MoSSe (space group P3m1), +1.5% (0001) biaxial strain
functional: PBE+D3(BJ)
atomic volume: 18.9 Å³ per atom

ZrSi2O6 (space group C2), +2% uniaxial strain along [100]
functional: DFT (PBE)
atomic volume: 16.5 Å³ per atom

TiMoAlC (space group P-3m1)
functional: revPBE
atomic volume: 13.8 Å³ per atom

VMoSe$_{3}$Te (space group P3m1)
functional: PBE+D3(BJ)
atomic volume: 20.5 Å³ per atom

InAl$_{2}$As$_{3}$ (space group P3m1), -3% (0001) biaxial strain
functional: r2SCAN meta-GGA
atomic volume: 23.6 Å³ per atom

Ge$_{2}$SnMgO$_{4}$ (space group P4mm), P = 3 GPa
functional: DFT-LDA
atomic volume: 13.5 Å³ per atom

Cr$_{2}$AlNbTe$_{6}$ (space group R3)
functional: PET-OMat-S (machine-learned potential)
atomic volume: 25.5 Å³ per atom

W$_{3}$MoSi$_{8}$ (space group C2/m)
functional: DFT (PBEsol)
atomic volume: 13.4 Å³ per atom

Sn$_{2}$Si$_{3}$Ge$_{5}$ (space group C2), -2% axial strain in the [100] direction
functional: PET-OMat-S (machine-learned potential)
atomic volume: 24.5 Å³ per atom

tetragonal magnesium difluoride, P = 7.5 GPa
functional: r2SCAN meta-GGA
atomic volume: 10.1 Å³ per atom
measured: MgF2 (P42/mnm) at ambient pressure: volume = 10.73 Å³/atom (diffraction)

Pb$_{2}$HfSnO$_{6}$ (space group P4/mmm)
functional: DFT (PBE)
atomic volume: 14.2 Å³ per atom

CaAgNiP$_{2}$ (space group I-4m2)
functional: DFT (PBEsol)
atomic volume: 15.9 Å³ per atom

TmTa$_{4}$Mn$_{8}$ (space group I4/mmm)
functional: DFT (PBE)
atomic volume: 14.5 Å³ per atom

MgPbO2 (space group P4mm)
functional: rev-vdW-DF2
atomic volume: 18.0 Å³ per atom

MoFeIr2B2 (space group Pmn21), +2% biaxial strain in the (010) plane
functional: DFT (PBEsol)
atomic volume: 11.4 Å³ per atom

FePt$_{4}$Co$_{3}$ (space group P-4m2), -0.75% (001) biaxial strain
functional: DFT (PBEsol)
atomic volume: 12.9 Å³ per atom

Co$_{10}$B$_{4}$CTe (space group I422), -3% (001) biaxial strain
functional: MACE-MPA-0 (machine-learned potential)
atomic volume: 9.0 Å³ per atom

nickelous oxide (space group P4/nmm)
functional: DFT-LDA
atomic volume: 9.6 Å³ per atom
measured: NiO (Fm-3m): volume = 9.12 Å³/atom (diffraction)

zinc-blende cadmium(II) selenide (space group F-43m)
functional: DFT (PBE)
atomic volume: 29.8 Å³ per atom
measured: CdSe (P63mc): volume = 28.05 Å³/atom (diffraction)

SrVSn$_{2}$Si$_{2}$ (space group Amm2)
functional: DFT (PBEsol)
atomic volume: 22.3 Å³ per atom

WNb$_{3}$Se$_{7}$Te (space group P3m1), +0.75% (0001) biaxial strain
functional: PBE+D3(BJ)
atomic volume: 21.7 Å³ per atom

ZrWN$_{2}$ (space group P4/mmm), P = 4.5 GPa
functional: DFT (PBE)
atomic volume: 11.0 Å³ per atom

WSeTe (space group P63mc)
functional: optB88-vdW
atomic volume: 24.2 Å³ per atom

KLi$_{7}$O$_{4}$ (space group P-43m)
functional: PBE+D3(BJ)
atomic volume: 9.8 Å³ per atom